barium magnesium germanide (BaMgGe) (Pnma) by r2SCAN → formation energy -0.59 eV per atom
LuAcCd2 (Fm-3m) by PBE → density 8.73 g/cm³, energy above competing phases 59 meV/atom, cohesive energy 2.57 eV/atom, states at Fermi level 1.08 per eV per atom
CuSiPS (Pca2$_1$) by r2SCAN → volume 17.7 Å³ per atom
NaBCl$_4$ (I4$_1$/a) by r2SCAN+rVV10 → volume 22.4 Å³ per atom
Cs2SrCdBr6 (R-3m) by r2SCAN+rVV10 → volume 37.2 Å³ per atom
CeRu3B2 (P6/mmm) by r2SCAN → formation energy -0.54 eV per atom
palladium zirconium sulfide (PdZr$_2$S$_4$) (Pm) by vdW-DF3-opt2 → formation energy -1.41 eV per atom
BaSb$_2$O$_6$ (P$\bar{3}$1m) by HSE06 → volume 15.8 Å³ per atom [measured: volume = 15.59 Å³/atom (294 K, diffraction)]
niobium technetium boride Nb2TcB2 (No. 127) by r2SCAN → density 8.50 g/cm³, energy above competing phases -29 meV/atom, cohesive energy 7.05 eV/atom, states at Fermi level 0.39 per eV per atom
Tl3InCl4 (Im-3m) by G0W0 with spin-orbit coupling → computed band gap 2.31 eV
Os2TiAl (Fm-3m) by r2SCAN → phonon-limited resistivity at 300 K along the best direction in r2SCAN 16.63 μΩ cm, ratio of the highest to the lowest resistivity by direction in r2SCAN 1, phonon-limited resistivity at 77 K by Ziman's formula in r2SCAN 2.31 μΩ cm, rise of the phonon-limited resistivity with temperature at 300 K in r2SCAN 0.37 % per K, Drude lifetime of the electrons at 300 K in r2SCAN 12.8 fs, plasma energy in r2SCAN 4.79 eV
KGaSbH (P63mc) by HSE06 → formation energy -0.39 eV per atom